Crystal & Symmetry & Case & Method & Remark & Result & experiment \\
\hline
C$_{10}$H$_{8}$As$_{3}$O$_{6}$Nb & C2 & - & r2SCAN+D3(BJ) & - & mean atomic volume 13.5 Å^3/atom & - \\
Zr$_{3}$AgC$_{2}$ & P6$_{3}$/mmc & - & PET-OMat-S (machine-learned potential) & - & compression modulus 130 GPa & - \\
Mn$_{2}$B & I4/mcm & +3% biaxial strain in the (001) plane & r2SCAN & - & density of states within about 0.2 eV of the Fermi energy 0.770 states/eV per atom; strain energy 28.67 meV per atom; ⟨σ$_{∥}$⟩ (tension positive) 17.90 GPa & - \\
Pt3AgCu4 & P2/m & - & PBEsol & - & mean atomic volume 13.5 Å^3/atom & - \\
ordered Hg$_{0.5}$Mg$_{0.5}$S & R3m & - & PET-OMat-S (machine-learned potential) & - & mean atomic volume 24.9 Å^3/atom & - \\
Mg4SSe2Te & C222 & C222 order & HSE06 & - & total-energy difference E − E(ordered P$\bar{4}$m2) -3.458 meV per atom & - \\
CdInBiTe & R3m & - & SevenNet-0+D3(BJ) (machine-learned potential) & - & compression modulus 39 GPa & - \\
Y$_{3}$Ge$_{7}$ & Cmmm & - & r2SCAN & - & mean atomic volume 20.6 Å^3/atom & - \\
Ge$_{2}$H$_{6}$O$_{2}$S & Cmcm & -0.75% uniaxial strain along [010] & rVV10 & - & m$_{e}$* 0.77 mₑ & - \\
Al1 Co2 Cu1 Ga1 Ti1 & Pmm2, orthorhombic & ordering with Pmm2 symmetry, 0% of pairs unlike & PBEsol & - & formation energy -0.39 eV per atom & - \\
Pt$_{2}$ZrSi$_{2}$ & I4/mmm & - & SevenNet-l3i5 (machine-learned potential) & - & wavenumber of the lowest-lying optical phonon at the Brillouin zone centre (negative if imaginary) 26.00 cm^-1 & - \\
SiSe$_{2}$ & P$\bar{3}$m1 & +1.5% biaxial strain in the (0001) plane & r2SCAN+rVV10 & - & mean atomic volume 22.2 Å^3/atom & unstrained SiSe2 (Ibam): volume = 28.25 Å³/atom (diffraction) \\
WSSe & R3m & - & DD-RSH-CAM & - & calculated E$_{g}$ 1.58 eV & WSSe (R3m): optical gap = 1.84 eV (film, 1 layer, photoluminescence band centre) \\
TaRb$_{3}$Te$_{4}$ & I$\bar{4}$3m & +2.4% biaxial strain in the (001) plane & r2SCAN & - & mean atomic volume 45.4 Å^3/atom & - \\
InAl2As3 & Cm & Cm order & SCAN0 & - & median optical transition energy 5.772 eV & - \\
Co$_{2}$YCaSi & Imm2 & - & PBEsol & - & compression modulus 85 GPa & - \\
C8H6BrN3O2 & P-1 & at 2 GPa & rVV10 & - & calculated E$_{g}$ 2.44 eV & - \\
Sn$_{3}$CuAgCo$_{7}$ & Imm2 & - & HSE06 & - & formation energy -0.05 eV per atom & - \\
C$_{2}$H$_{6}$Cd & P2$_{1}$/c & - & rVV10 & - & m$_{e}$* 0.90 mₑ & - \\
Mg4HgS2Te3 & Cm & - & MACE-MPA-0 (machine-learned potential) & - & mean atomic volume 30.5 Å^3/atom & - \\
Cd6TeS5 & P31m & - & PBE0 & - & calculated E$_{g}$ 2.58 eV & - \\
ZnPd$_{4}$La & F$\bar{4}$3m & - & PBEsol & - & density of states within about 0.2 eV of the Fermi energy 0.392 states/eV per atom; structural energy difference relative to the Cmmm form 113.3 meV per atom & - \\
TiMnIrPd & P42/mmc & - & PBEsol & - & C13 163.9 GPa; C33 339.5 GPa; C44 125.1 GPa; maximum local spin moment 2.913 μB; isotropic Poisson ratio (VRH) 0.275; longitudinal sound velocity v$_{l}$ (polycrystalline) 5.057 km/s & - \\
LaYIr2Zn & Pmmn & at 1.5 GPa & r2SCAN & - & density of states within about 0.4 eV of the Fermi energy 0.522 states/eV per atom & - \\
ZnAu$_{2}$PdY$_{4}$ & R$\bar{3}$m & -2% uniaxial strain along [11-20] & HSE06 & - & density of states within about 0.2 eV of the Fermi energy 0.445 states/eV per atom & - \\
ZnHg$_{2}$Te$_{3}$ & P$\bar{3}$m1 & - & HSE06 & - & formation energy -0.12 eV per atom & - \\
C$_{6}$H$_{12}$Se$_{2}$ & P$\bar{1}$ & - & LDA & doubtful: it includes the strain energy of another functional's geometry & formation energy -0.09 eV per atom & - \\
SnHgCu$_{2}$Te$_{4}$ & I$\bar{4}$ & - & r2SCAN & doubtful: it includes the strain energy of another functional's geometry & formation energy -0.19 eV per atom & - \\
Hg$_{2}$Au$_{5}$Mg & I4/mmm & - & PBEsol & - & calculated E$_{g}$ 0.00 eV & - \\
Pd$_{2}$Pt$_{3}$Fe$_{2}$ & C2/m & spins up-up-down & LDA & - & total magnetic moment per atom 0.30 μB/atom & - \\
TiSn3S8 & R-3m & - & MACE-MPA-0 (machine-learned potential) & - & isotropic shear modulus μ (Hill approximation) 26.60 GPa; Hill-averaged Young's modulus 67.39 GPa; C11 91.14 GPa; C12 30.48 GPa; C13 25.71 GPa; C33 88.05 GPa & - \\
ZrIrCuIn & F-43m & - & optPBE-vdW & without LO-TO splitting & highest-frequency Γ mode without LO–TO splitting 176 cm^-1 & - \\